DFT (r2SCAN) run on TlF (Pmmn) (remark: doubtful: it relaxed to a cell whose proportions differ from the given one's by over 8%) finished: energy of formation = -1.89 eV/atom; vs experiment: TlF (rhomb, Pbcm): formation enthalpy = -325.5 kJ/mol, or -1.687 eV/atom (298 K)
DFT (PBEsol) run on Ga2AlAs3 (C2), (100) slab, t_film = 6.0 Å finished: surface energy = 0.81 J/m2
PET-OMat-S+D3(BJ) (machine-learned potential) run on AgZnPS4 (I-4) (remark: without LO-TO splitting) finished: top optical phonon = 523 cm-1
DFT (PBEsol) run on HfZr3NbN5 (Cm), C_N defect (site 5 of 5), 1 out of 15 finished: density of states within about 0.4 eV of the Fermi level = 0.331 states/eV per atom
DD-r2SCANH run on In2Al5As6Sb (Cm) finished: calculated widest gap near the Fermi level = 1.966 eV, calculated gap between filled and empty levels = 1.966 eV
optB88-vdW run on Ru3NiAl4 (Pmmm) finished: density of states within about 0.4 eV of the Fermi level = 0.547 states/eV per atom
DFT (r2SCAN) run on HfTi2N3 (P-1), H_i^× defect, supercell size: 24 atoms finished: largest shift of a host atom = 0.160 Å
DFT (r2SCAN) run on Pt2Au13 (P-1) finished: density of states within about 0.4 eV of the Fermi level = 0.292 states/eV per atom
MACE-MPA-0 (machine-learned potential) run on zirconia (Pca21), In_Zr defect, 1 out of 8 finished: substitution energy = 6.73 eV
DFT-LDA run on Ti2In3 (P4/m), (110) slab, t_film = 9.5 Å finished: work function = 4.15 eV
hybrid DFT (HSE06) run on Cs3Au2Br (P4/mmm), (110) slab, t_film = 8.9 Å finished: calculated smallest direct gap = 2.560 eV
hybrid DFT (HSE06) run on Ba4Sr4Si3Ge (P-43m) finished: density = 3.630 g/cm³, mean distance to the nearest neighbour = 3.396 Å, lattice constant a = 7.848 Å, mean distance from Si to its 8 nearest neighbours = 3.396 Å, mean distance from Ge to its 8 nearest neighbours = 3.405 Å
DFT (r2SCAN) run on RhGa3 (P42/mnm) finished: lattice constant a = 6.481 Å, lattice constant c = 6.583 Å, density = 7.496 g/cm³, mean distance to the nearest neighbour = 2.438 Å, shortest distance between two atoms = 2.436 Å; vs experiment: a = 6.481, c = 6.527 Å (powder XRD)
DFT (r2SCAN) run on MgLa3Al2 (P4/mmm) finished: lattice constant a = 3.810 Å, lattice constant c = 11.99 Å
TM run on CaLa2Cu3 (P4/mmm) (remark: doubtful: it includes the strain energy of another functional's geometry) finished: energy of formation = 0.02 eV/atom
HSE12s run on ZnGaNO (Pmc21), (010) slab, t_film = 11.2 Å finished: electron affinity = 3.97 eV